Experiment gives Li2FeSiO4 (Pmn21) a = 6.278, b = 5.351, c = 4.972 Å (diffraction, on the paper's own axes). When lithium iron silicate (Li₂FeSiO₄) (space group Pmn2₁) is calculated with r2SCAN, the cell parameter a is 6.260 Å, the lattice constant b is 5.294 Å and the cell length c is 4.926 Å.
When MoWSTe₃ (space group Pm) is calculated with r2SCAN+D3(BJ), the cell parameter a is 6.274 Å, the lattice constant b is 3.366 Å and the cell length c is 13.79 Å.
We ran HSE06 on InGaAl2P4 (space group I-42m) and found that its cell parameter a is 5.584 Å, its cell length c is 11.10 Å, its density is 3.476 g/cm³, its mean nearest-neighbor separation is 2.391 Å and its minimum interatomic distance is 2.367 Å.
When Zn₃Pt (space group Pm-3m) is calculated with r2SCAN, the cell parameter a is 3.823 Å.
We ran PBEsol on a Bi_In center in orthorhombic indium monosulfide (space group Pnnm) (6.25% Bi doping) and found that its cell parameter a is 4.079 Å, its lattice constant b is 11.18 Å, its cell length c is 3.956 Å, its average distance from the dopant site to its 4 nearest neighbors is 2.784 Å and its atomic volume change ΔΩ/Ω0 is -2.151 %.
We ran r2SCAN on a vanadium-for-Cu substitution in hexagonal delafossite CuScO₂ (12.5% V doping) and found that its cell parameter a is 3.222 Å, its cell length c is 11.39 Å, its average distance from the dopant site to its 2 nearest neighbors is 1.832 Å and its atomic volume change ΔΩ/Ω0 is 0.731 %.
When a Li_Ag center in In₈Ag₄Eu (space group C2/m) (site fraction 1/8) is calculated with PBEsol, the cell parameter a is 11.46 Å, the lattice constant b is 9.900 Å, the cell length c is 5.784 Å, the average distance from the dopant site to its 10 nearest neighbors is 2.912 Å and the atomic volume change ΔΩ/Ω0 is -0.525 %.
We ran PBEsol on a (110)-oriented slab of SnPd₂Ti (with a thickness of about 9 Å) and found that its cell parameter a is 4.511 Å, its lattice constant b is 6.379 Å, its mean nearest-neighbor separation is 2.676 Å and its geometric thickness (center to center of the outermost atoms) is 7.209 Å.
When CuAl2O4 (space group I41/amd) is calculated with PBEsol, the cell parameter a is 5.712 Å and the cell length c is 8.081 Å.
We ran r2SCAN on Hf₆Sc₉AsN₁₁ (space group Cm) and found that its cell parameter a is 10.72 Å, its lattice constant b is 9.850 Å and its cell length c is 7.987 Å.
When Co2Pd5Ni5 (space group C2/m) is calculated with PBEsol, the cell parameter a is 11.12 Å, the lattice constant b is 3.609 Å and the cell length c is 8.245 Å.
We ran r2SCAN on a Fe_Ru center in rock-salt ruthenium monohydride (site fraction 1/16) and found that its cell parameter a is 3.964 Å, its average distance from the dopant site to its 6 nearest neighbors is 1.983 Å and its atomic volume change ΔΩ/Ω0 is -0.448 %.
When Rh₃MnSc₂ (space group P-3m1) is calculated with PBEsol, the cell parameter a is 4.416 Å, the cell length c is 5.397 Å, the density is 8.264 g/cm³, the mean nearest-neighbor separation is 2.656 Å and the minimum interatomic distance is 2.635 Å.
We ran r2SCAN on Se substituting for S (next to 4 Ni) in CoNi5S8 (space group F-43m) (12.5% Se) and found that its cell parameter a is 9.425 Å, its average distance from the dopant site to its 4 nearest neighbors is 2.337 Å and its atomic volume change ΔΩ/Ω0 is 2.149 %.
When selenium (Se) (space group P2₁2₁2₁) is calculated with r2SCAN+D3(BJ), the cell parameter a is 6.384 Å, the lattice constant b is 7.374 Å and the cell length c is 10.88 Å.
We ran r2SCAN on a Ti_Ta center (site 1 of 4) in Ta₂CN (space group P-6m2) (12.5% Ti doping) and found that its cell parameter a is 2.991 Å, its cell length c is 22.80 Å, its average distance from the dopant site to its 6 nearest neighbors is 2.198 Å and its atomic volume change ΔΩ/Ω0 is -0.686 %.
We ran HSE06 on GaCuBr₄ (space group I-4) and found that its cell parameter a is 6.085 Å and its cell length c is 10.55 Å.
When an Ir_Co center (site 2 of 2) in NiCo₄Si₁₀ (space group I4/mmm) (25% Ir doping) is calculated with r2SCAN, the cell parameter a is 3.777 Å, the cell length c is 27.48 Å, the average distance from the dopant site to its 8 nearest neighbors is 2.458 Å and the atomic volume change ΔΩ/Ω0 is 3.990 %.
We ran r2SCAN on NiRhMo₂ (space group Pmmm) and found that its cell parameter a is 2.684 Å, its lattice constant b is 3.865 Å and its cell length c is 5.300 Å.
We ran r2SCAN on In₃MoZr₄ (space group P4/mmm) and found that its cell parameter a is 3.373 Å and its cell length c is 15.06 Å.
When Zn₇MgSSe₇ (space group Cm) is calculated with r2SCAN, the cell parameter a is 11.32 Å, the lattice constant b is 8.008 Å and the cell length c is 9.812 Å.
We ran r2SCAN on Zn₄Mg₆Ba (space group P-6m2) and found that its cell parameter a is 7.832 Å, its cell length c is 4.517 Å, its density is 3.769 g/cm³, its mean nearest-neighbor separation is 2.838 Å and its Ba–neighbour distance averaged over the 18 closest atoms is 3.741 Å.
We ran PBEsol on a (110)-oriented slab of VTlCs₂F₆ (with a thickness of about 13 Å) and found that its cell parameter a is 6.482 Å, its lattice constant b is 9.167 Å, its mean nearest-neighbor separation is 2.208 Å and its geometric thickness (center to center of the outermost atoms) is 11.72 Å.
When a Ge_Ti center in anatase titanium dioxide (space group I4₁/amd) (site fraction 1/18) is calculated with HSE06, the cell parameter a is 3.754 Å, the cell length c is 9.584 Å, the average distance from the dopant site to its 6 nearest neighbors is 1.894 Å and the atomic volume change ΔΩ/Ω0 is -0.375 %.
We ran r2SCAN on a Ga_Ge center in PbLi₂GeCl₆ (space group R3) (site fraction 1/4) and found that its cell parameter a is 6.860 Å, its cell length c is 18.21 Å, its average distance from the dopant site to its 3 nearest neighbors is 2.365 Å and its atomic volume change ΔΩ/Ω0 is -0.403 %.
As measured, TlPdGd (P-62m) has a = 7.766, c = 3.809 Å (Fe2P type). When TlPdGd (space group P-62m) is calculated with PBEsol, the cell parameter a is 7.706 Å, the cell length c is 3.844 Å, the density is 11.80 g/cm³, the mean nearest-neighbor separation is 2.892 Å and the minimum interatomic distance is 2.798 Å.
We ran r2SCAN on RhIr₃La₂Si₄ (space group C222) and found that its cell parameter a is 5.827 Å, its lattice constant b is 5.829 Å and its cell length c is 10.40 Å.
When Tl₂Li₃Br₅ (space group C2/m) is calculated with r2SCAN, the cell parameter a is 14.62 Å, the lattice constant b is 4.220 Å and the cell length c is 10.16 Å.
Experiment gives SrBPO5 (P3121) a = 6.849, c = 6.816 Å (diffraction). We ran HSE06 on stillwellite-type strontium borophosphate and found that its cell parameter a is 6.878 Å and its cell length c is 6.831 Å.
When Hg3ZnSeTe3 (space group R3m) is calculated with r2SCAN, the cell parameter a is 4.501 Å and the cell length c is 44.18 Å.
We ran r2SCAN on a Pt_Ru center in Al₃Ru₄Ti (space group I4/mmm) (site fraction 1/16) and found that its cell parameter a is 4.255 Å, its cell length c is 12.01 Å, its average distance from the dopant site to its 14 nearest neighbors is 2.799 Å and its atomic volume change ΔΩ/Ω0 is 0.271 %.
We ran r2SCAN on Os substituting for Ru in Ta2Ru (space group P-3m1) (1 in 12) and found that its cell parameter a is 4.526 Å, its cell length c is 5.519 Å, its average distance from the dopant site to its 8 nearest neighbors is 2.766 Å and its atomic volume change ΔΩ/Ω0 is 0.065 %.